DFT results

B3LYP predicts that Y2VPO8 (space group No. 119) (-3% biaxial strain in the (001) plane, other dimensions held) has a theoretical min. direct gap of 4.955 eV.

LAK gives Ca2TiSnO6 (space group No. 225) a theoretical min. direct gap of 3.705 eV.

PBE+D3(BJ) predicts that HfZrS2Se2 (space group No. 8) (+0.75% uniaxial strain along [001]) has a theoretical min. direct gap of 0.455 eV.

HSE06 predicts that Pb2ScTaS6 (space group No. 12) has a theoretical min. direct gap of 1.356 eV.

PBE0@PBE predicts that GaAlPSb (space group No. 24) (+1.8% shear strain between [100] and [001]) has a theoretical min. direct gap of 1.628 eV.

HSE06@PBE gives chalcopyrite BeGeP2 a theoretical min. direct gap of 1.889 eV.

r²SCAN gives Ca4SnPbO8 (space group No. 10) (-1% biaxial strain in the (100) plane) a theoretical min. direct gap of 2.624 eV.

PBE gives a two-dimensional crystal of GaSe (on the lattice of GaS) a theoretical min. direct gap of 2.568 eV.

r²SCAN gives BCT-ZnO (+2% uniaxial strain along [001]) a theoretical min. direct gap of 1.188 eV. Experimentally, unstrained ZnO (P63mc) has a band gap of 3.37 eV (powder, 10 K, photoluminescence).

LDA predicts that FeOCl-type ZrNBr (-0.8% biaxial strain in the (001) plane) has a theoretical min. direct gap of 1.786 eV.

LDA gives ZrSnTe4 (space group No. 82) (remark: doubtful: the gap is so narrow that the bands may be crossed or inverted) a theoretical min. direct gap of 0.516 eV.

vdW-DF-cx predicts that WMoSSe3 (space group No. 156) (+1.6% uniaxial strain along [11-20]) has a theoretical min. direct gap of 1.261 eV.

GW (G0W0@PBE) predicts that cubic perovskite YAlO3 has a theoretical min. direct gap of 5.206 eV.

PBE predicts that TiSiO4 (space group Cmmm) has a theoretical min. direct gap of 1.121 eV.

PBE+D3(BJ) gives K2SrH2Br2 (space group P4/mmm) (at 4 GPa) a theoretical min. direct gap of 2.782 eV.

PBEsol gives LaNbO4 (space group No. 115) a theoretical min. direct gap of 1.924 eV. As measured, LaNbO4 (C2/c) has an optical gap of 4.35 eV (from a fit that allows for excitons, at an unstated temperature, by diffuse reflectance, on a powder).